DFT results

According to PBEsol, orthorhombic Mn₅FeSn₂ (Amm2, No. 38) has a V/N of 13 Å^3/atom.

According to PET-OMat-S (machine-learned potential), rhombohedral GaInAsSb (R3m, No. 160) has a V/N of 30 Å^3/atom.

According to PBE+D3(BJ), moncheite (platinum ditelluride) has a V/N of 24 Å^3/atom. Experiment gives it a volume of 24.43 Å³/atom (diffraction).

At the PBE level, hexagonal ordered In₀.₂₅Sc₀.₇₅N (P-6m2, No. 187) shows a V/N of 14 Å^3/atom.

According to PBEsol, rhombohedral AuInTeSe (R3m, No. 160) has a V/N of 24 Å^3/atom.

According to r2SCAN, trigonal CaZnO₂ (P3m1, No. 156) has a V/N of 15 Å^3/atom.

At the PET-MAD-S 1.6 (machine-learned potential) level, tetragonal Mg₂CdZnS₄ (I-42m, No. 121) ((001) biaxial strain, ε = +2.4%) shows a V/N of 23 Å^3/atom.

At the PBE level, rhombohedral Ge₅Si₉ (R3m, No. 160) shows a V/N of 22 Å^3/atom.

According to r2SCAN, Ta3NbC2 (Pm) has a V/N of 14 Å^3/atom.

According to PET-OMAD-S (machine-learned potential), Zr2Mo3C3Sn2 (P3m1) has a V/N of 18 Å^3/atom.

At the MACE-MPA-0 (machine-learned potential) level, monoclinic Fe₃CoNi₈ (P2/m, No. 10) ((010) biaxial strain, ε = +1.5%) shows a V/N of 11 Å^3/atom.

At the PET-OMat-S (machine-learned potential) level, rhombohedral MgFeO₃ (R-3, No. 148) shows a V/N of 10 Å^3/atom.

At the PBE+D3(BJ) level, orthorhombic PdS₂ (palladium disulfide) (Pbca, No. 61) shows a V/N of 18 Å^3/atom. In the lab, PdS2 (Pbca) shows a volume of 18.99 Å³/atom (diffraction).

At the PET-OMat-S (machine-learned potential) level, Ga2Al2SbAs3 (R3m) (+3% biaxial strain in the (11-20) plane) shows a V/N of 26 Å^3/atom.

At the PET-MAD-S 1.6 (machine-learned potential) level, stolzite (lead tungstate) (at 6 gigapascals) shows a V/N of 14 Å^3/atom. Experimentally, PbWO4 (I41/a) at ambient pressure has a volume of 14.89 Å³/atom (diffraction).

According to MEAM (force field), hcp Y (P63/mmc) (-1.5% uniaxial strain along [11-20]) has a V/N of 33 Å^3/atom. As measured, unstrained Y (P63/mmc) has a volume of 33.01 Å³/atom (diffraction).